Computed values

Within PBEsol, C5 Cr4 Ta1 (space group R-3m) (spins alternating (11-20) planes) is found to have an average volume per atom of 8.8 Å³ per atom.

Within PBE+D3, S (space group P3121) (+2.25% biaxial strain in the (0001) plane) is found to have an average volume per atom of 28.2 Å³ per atom. In the lab, unstrained S (Fddd) shows a volume of 25.78 Å³/atom (diffraction).

Within PBEsol, N1 Zr1 (space group P63/mmc) (-4.5% biaxial strain in the (0001) plane) is found to have an out-of-plane strain ε_⊥ for the (0001) orientation of 2.686 %.

β-Sn3N4 was studied in HSE06, where its computed E_gap equals 1.43 eV. In experiments on Sn3N4 (γ, spinel, Fd-3m), the band gap is 1.6 eV (direct, approximate).

Within PET-MAD-S 1.6 (machine-learned potential), SrCd2As2 (space group P-3m1) (+2% uniaxial strain along [1-100]) (remark: without LO-TO splitting) is found to have a top zone-centre optical mode of 159 cm-1.

ordered Sc0.875Al0.125N (space group Cm) (on the lattice of In7AlN8) was studied in PBEsol (remark: doubtful), where its m_h* (harmonic average over directions) equals 2.983 m0.

Ag1 Br1 Cl1 Li1 (space group P3m1) (+2% biaxial strain in the (10-10) plane) was studied in HSE06@PBE, where its computed lowest direct bandgap equals 3.336 eV.

rhombohedral GeSe (space group R3m) was studied in PET-OMat-S (machine-learned potential), where its average volume per atom equals 23.9 Å³ per atom. Experiment gives GeSe (Pnma) a volume of 22.91 Å³/atom (diffraction).

Co2 Ir1 Ni1 (space group P4/mmm) was studied in MACE-MPA-0 (machine-learned potential), where its average volume per atom equals 12.1 Å³ per atom.

Within Stillinger-Weber (force field), Cd3 S1 Se1 Te1 (space group P3m1) (remark: without LO-TO splitting) is found to have a top zone-centre optical mode of 350 cm-1.

C2 Si1 Zr1 (space group P3m1) (-1.6% biaxial strain in the (0001) plane) was studied in r2SCAN, where its lattice parameter a equals 3.257 Å, its cell length c equals 16.98 Å, its density ρ equals 4.575 g/cm³, its average nearest-neighbor distance equals 1.978 Å, its minimum first-shell distance around C equals 1.882 Å and its d_max from C to its first coordination shell equals 2.213 Å.

Co1 Ni1 Ru1 Si6 (space group P3m1) was studied in r2SCAN, where its electronic density of states near the Fermi level (within about 0.2 eV) equals 0.328 states/eV per atom.

Within vdW-DF-cx, ordered InSe0.5S0.5 (space group R3m) is found to have an average volume per atom of 27.5 Å³ per atom.

Within PBEsol, PtCuAl4 (space group P4/mmm) is found to have a density ρ of 6.084 g/cm³, an average nearest-neighbor distance of 2.523 Å, a lattice parameter a of 4.195 Å, a cell length c of 5.685 Å and a ⟨d_NN⟩ (Pt site, 10-fold coordination) of 2.609 Å.

Within r2SCAN, β-Fe2PO5 is found to have an average volume per atom of 11.1 Å³ per atom. In the lab, Fe2PO5 (I41/amd) shows a volume of 11.08 Å³/atom (293 K, diffraction).

Al3 Co1 (space group P4/mmm) (+2.4% uniaxial strain along [100]) was studied in PBE (remark: without LO-TO splitting), where its top zone-centre optical mode equals 302 cm-1.

Al3 C3 In1 (space group P-6m2) was studied in PET-MAD-S 1.6 (machine-learned potential) (remark: without LO-TO splitting), where its top zone-centre optical mode equals 734 cm-1.

Al2 Cd1 O4 (space group I-4) (at 4 GPa) was studied in r2SCAN (remark: doubtful), where its m_h* (harmonic average over directions) equals 3.859 m0.

Within PET-OMat-S (machine-learned potential), Al4 Nb3 Ru8 Ti1 (space group R-3m) is found to have an elastic stiffness coefficient c44 of 106.9 GPa, a Voigt-Reuss-Hill Poisson ratio ν_VRH of 0.292, a polycrystalline P-wave velocity of 6.398 km/s, a transverse elastic wave velocity in the polycrystal of 3.467 km/s and a Θ_D (elastic) of 470.2 K.

Within PBEsol, Nb1 W4 (space group R-3m) is found to have a density ρ of 17.19 g/cm³, an average nearest-neighbor distance of 2.739 Å, a lattice parameter a of 4.489 Å, a cell length c of 13.75 Å and a ⟨d_NN⟩ (Nb site, 8-fold coordination) of 2.756 Å.

Within PBEsol, Y3Si6N11 (space group P4bm) (+1% biaxial strain in the (001) plane) is found to have a computed E_gap of 3.01 eV.

MoCo2 (space group Fd-3m) (on the lattice of NbCo2) was studied in PBEsol, where its magnetic moment per atom equals 0.57 Bohr magnetons per atom.

tetrataenite (FeNi) (-2% uniaxial strain along [110]) was studied in PBEsol, where its electronic density of states near the Fermi level (within about 0.2 eV) equals 0.631 states/eV per atom, its mean carrier speed at the Fermi energy equals 4.520 10⁵ m/s, its spin polarization near the Fermi level equals -25.19 %, its maximum spin magnetic moment on a single atom equals 2.506 μB, its strain-induced change in total energy equals 1.657 meV per atom and its σ_uniaxial (tensile > 0) equals -2.491 GPa. In the lab, unstrained Fe0.5Ni0.5 (alloy, Fm-3m) shows an ordered moment of 2.54 μB (single crystal, for Fe, 300 K, disordered, neutron scattering).

ordered Si0.5Ge2.5N4 (space group Pm) (+1.5% biaxial strain in the (010) plane, other dimensions held) was studied in BLYP, where its computed E_gap equals 2.23 eV.

cubic perovskite PbTiO3 was studied in PBEsol, where its m_h* (harmonic average over directions) equals 0.414 m0.

Within GW (G₀W₀@PBE), As1 In3 P2 (space group P3m1) (+1.5% biaxial strain in the (0001) plane, other dimensions held) is found to have a computed lowest direct bandgap of 0.704 eV.

Within PBE, Bi2FeAlO6 (space group R3) (remark: not the ground state) is found to have a computed E_gap of 1.05 eV.

Ag1 Li2 Sn1 (space group F-43m) (at 10 GPa) was studied in LDA, where its electronic density of states near the Fermi level (within about 0.2 eV) equals 0.230 states/eV per atom and its mean carrier speed at the Fermi energy equals 10.98 10⁵ m/s.

Within r2SCAN, ordered In0.4Ga0.6Sb (space group Imm2) (-1.2% uniaxial strain along [100]) is found to have a d_max from Ga to its first coordination shell of 2.683 Å and a mean transverse normal strain of 0.289 %.

ordered In0.5Al0.5N (space group P3m1) (+0.5% uniaxial strain along [0001]) was studied in HSE06@PBE, where its computed E_gap equals 2.01 eV. Measurements on In0.5Al0.5N (alloy, wurtzite, P63mc) find an optical gap of 2.56 eV (film, sputtered on sapphire, degenerate n-type 10^20-10^21 cm-3, Burstein-Moss shifted).

Within PBE+D3(BJ), a 2D sheet of O1 S1 Sn2 (-2% biaxial strain in its plane) is found to have a computed E_gap of 1.38 eV.

A sheet of CrGaS2Cl2 (on the lattice of CrGaS2Br2) was studied in HSE06 (remark: doubtful), where its E_vac − E_VBM equals 7.12 eV.